Simulation summary

With MACE-MPA-0 (machine-learned potential), we obtain for Ti3GaO (No. 63) a volume of 14 Å³/atom.

Calculations on ZrPtNi4 (No. 216) with r2SCAN yield a volume of 13 Å³/atom.

With PBEsol, we obtain for PtSe (P42/m) a volume of 19 Å³/atom.

With HSE06, we obtain for CsAuSe3 (C2/c) a volume of 35 Å³/atom. Experiment gives it a volume of 31.67 Å³/atom (diffraction).

Calculations on Ba5SrLu4O10Te2 (No. 107) with HSE06 yield a volume of 20 Å³/atom.

Calculations on Hf4Pd2AgAu5 (I4mm) with r2SCAN yield a volume of 18 Å³/atom.

Calculations on Hf5ZrZn2O2 (No. 38) with HSE06 yield a volume of 16 Å³/atom.

With mBEEF, we obtain for Ta2Ti2Cu3 (No. 156) a volume of 14 Å³/atom.

Calculations on LuAgTe2 (No. 113) with SevenNet-0 (machine-learned potential) yield a volume of 29 Å³/atom.

With r²SCAN+rVV10, we obtain for TaNiSi (No. 166) a volume of 15 Å³/atom.

With GAM, we obtain for La2Au3AgAl4 (P-4m2) a volume of 21 Å³/atom.

With r²SCAN+D3(BJ), we obtain for Ta2Mo3S5Se5 (No. 8) a volume of 20 Å³/atom.